formula	space group	theory	V/N [A^3/atom]	observed
Ba2HfSe4	#64	r2SCAN+D3	30.8	-
Ba2RhN2	#139	DFT-r2SCAN	22.4	-
Na2BiRuO6	#148	DFT-r2SCAN	13.2	-
CrTiO4	Pmn21	r2SCAN+U	10.9	-
Ca2Ni3Mn2O12	#2	r2SCAN+U	11.4	-
Mo3AsSe3	P63/m	DFT-PBE	20.4	-
CoPt	#141	DFT-PBE	13.5	CoPt (P4/mmm): volume 13.34 Å³/atom (diffraction)
Mn2Fe2Zn	#129	DFT-r2SCAN	13.0	-